Calculations on neutral antisite cobalt on the iridium sublattice (next to 8 Ir and 5 Si) in iridium cobalt silicide (Ir3CoSi2) (Pmc21) (supercell size: 24 atoms) with HSEsol yield a D(E) averaged from about 0.4 eV below to about 0.4 eV above E_F of 0.279 states/eV per atom, a spin polarization around the Fermi energy of 4.11 %, a cell spin magnetic moment of 9.074 μ_B and a maximum local spin moment of 2.095 μ_B. With r2SCAN+SOC, we obtain for the (110) surface of Zr-Ti-Au compound Zr2TiAu (P4/mmm) (film thickness 8.8 Å) a workfunction of 3.9 eV. Calculations on Mg2Cd2STe3 (Cm) with r2SCAN+D4 yield a V/N of 31 Å3/atom. Calculations on the (001) surface of VNiGe (P21/m) (20.1 Å film) with r2SCAN+rVV10 (remark: doubtful: it includes the strain energy of another functional's geometry) yield a surface formation energy of 3.1 J/m2. Calculations on Ca2Co4Ge3P (P4mm) with r2SCAN+rVV10 (remark: doubtful: it includes the strain energy of another functional's geometry) yield a formation enthalpy of -0.5 eV/atom. Calculations on NaBrF2 (P63/mmc) with Hartree-Fock yield a calculated largest energy gap near the Fermi level of 11.19 eV and a calculated electronic gap between occupied and empty levels of 11.19 eV. With PET-OMat-S (machine-learned potential), we obtain for Au substituting for Pd (next to 1 As) in V2Pd8As (P-1) (1 in 24) a substitutional energy of 0.4 eV. Calculations on the Mn-Ni-Zn compound MnNi2Zn (Fm-3m) with PBEsol+DMFT yield a largest persistent d-electron local moment in the paramagnet of 3.508 μ_B and a largest instantaneous d-shell moment m_inst of 3.655 μ_B. With GGA-PBEsol, we obtain for a phosphorus-for-carbon substitution in lanthanum cobalt copper carbide (LaCo3CuC) (P6/mmm) (1 out of 6) a D(E) averaged from about 0.4 eV below to about 0.4 eV above E_F of 0.859 states/eV per atom. Calculations on a sodium-for-aluminum substitution in Ru-Al compound RuAl2 (Fddd) (25% Na substitution) with LDA yield a calculated electronic gap between occupied and empty levels of 0.000 eV. With HSE, we obtain for a zirconium-for-tungsten substitution in monoclinic magnesium tungsten oxide (1 out of 4) a calculated largest energy gap near the Fermi level of 2.574 eV, a calculated electronic gap between occupied and empty levels of 2.012 eV, a cell spin magnetic moment of 2 μ_B and a maximum local spin moment of 0.704 μ_B. Measurements on undoped MgWO4 (wolframite, monoclinic, P2/c) find a band gap of 4.06 eV. Calculations on a copper-for-zinc substitution in zinc aluminate spinel (1 out of 8) with r²SCAN (remark: doubtful: the run may have ended in a false, metastable or unconverged electronic or spin state) yield a maximum local spin moment of 0.668 μ_B. With HSE12, we obtain for the Ta-Rh-Ni compound Ta6RhNi (Pm-3) a calculated E_g of 0.0 eV. With HSE, we obtain for the (001) surface of Ta-Pt compound TaPt (Pmma) (film thickness 10.0 Å) a calculated E_g of 0.0 eV. In experiments on bulk TaPt (phase not stated), the band gap is 0 eV (a metal, no gap). With vdW-DF-cx, we obtain for sodium copper nitride (Na2CuN) (P4/mmm) a D(E) averaged from about 0.4 eV below to about 0.4 eV above E_F of 0.309 states/eV per atom. Calculations on indium gallium aluminum antimonide (InGaAlSb3) (P2) with GLLB-SC yield a calculated largest energy gap near the Fermi level of 0.639 eV and a calculated electronic gap between occupied and empty levels of 0.639 eV. Calculations on scandium hafnium phosphide (ScHfP2) (I41/amd) with r2SCAN+SOC yield a calculated E_g of 0.0 eV. Calculations on strontium calcium gallium phosphide (Sr2CaGa2P4) (P1) with MACE-MPA-0+D3(BJ) (machine-learned potential) yield a transverse elastic wave velocity in the polycrystal of 2.832 km s⁻¹ and a Debye temperature derived from elastic moduli of 328.5 K. With HSE, we obtain for the (001) surface of potassium palladium telluride (K2Pd3Te4) (Fmmm) (film thickness 6.7 Å) an average distance from each atom to its closest neighbor of 2.892 Å, an extent of the slab's atomic coordinates along the surface normal of 3.831 Å and a shortest interatomic contact of 2.624 Å. Calculations on the (100) surface of InAl2P2As (I-4m2) (film thickness 6.0 Å) with r2SCAN+D4 yield an ionization energy of 5.6 eV. Calculations on Rb3KZn2SnPb (Pm) with GGA-PBEsol yield an orientationally averaged effective hole mass (harmonic average) of 0.990 m_e and a ΔE_mix vs. Pm Rb3KZn2Pb2 and Pm Rb3KZn2Sn2 of 0.355 meV per atom. Calculations on a 2D form of ScSb5Se6Te3 (Cm) (2-layer) with TM yield a calculated E_g of 0.3 eV. With r²SCAN, we obtain for the (110) surface of copper platinum antimonide (CuPtSb) (F-43m) (film thickness 12.9 Å) a D(E) averaged from about 0.2 eV below to about 0.2 eV above E_F of 0.451 states/eV per atom. With r²SCAN, we obtain for a neutral missing gold atom in Ir-Au-Zn compound IrAu2Zn5 (C2/m) (32-atom host supercell, chemical potentials taken from the elemental phases) a formation energy E_f of 0.4 eV.